tetragonal Pb2SSe (P4/mmm)
functional: r²SCAN
calculated band gap: 0.6 eV
expt.: PbS0.5Se0.5 (alloy, Fm-3m): band gap 0.33 eV (300 K)

hexagonal GaBNP (P-6m2)
functional: PBE+D3(BJ)
calculated band gap: 0.3 eV

trigonal GaAlPAs (P3m1), (0001) in-plane biaxial strain of +1%
functional: LDA
calculated band gap: 1.0 eV

1T-tin diselenide, (0001) in-plane biaxial strain of -1%
functional: LDA (VWN)
calculated band gap: 0.3 eV
expt.: unstrained SnSe2 (P-3m1): band gap 1.0 eV

wurtzite indium nitride
functional: r2SCAN+D3(BJ)
remark: doubtful: so small a gap may close between the k-points
calculated band gap: 0.1 eV
expt.: band gap 0.7 eV (photoluminescence)

GaAl2PAs2 (P3m1), +2% biaxial strain in the (0001) plane, other dimensions held
functional: PBE0@PBE
calculated band gap: 2.6 eV

zinc-blende gallium nitride (F-43m), ε_[111] = +0.5%, uniaxial
functional: GGA-PBE
calculated band gap: 1.7 eV
expt.: unstrained GaN (zincblende, F-43m): band gap 3.3 eV (0 K)

wurtzite indium phosphide
functional: GW (G₀W₀@PBE)
calculated band gap: 1.1 eV
expt.: InP (P63mc): band gap 1.42 eV (nanostructure, 300 K, photoluminescence)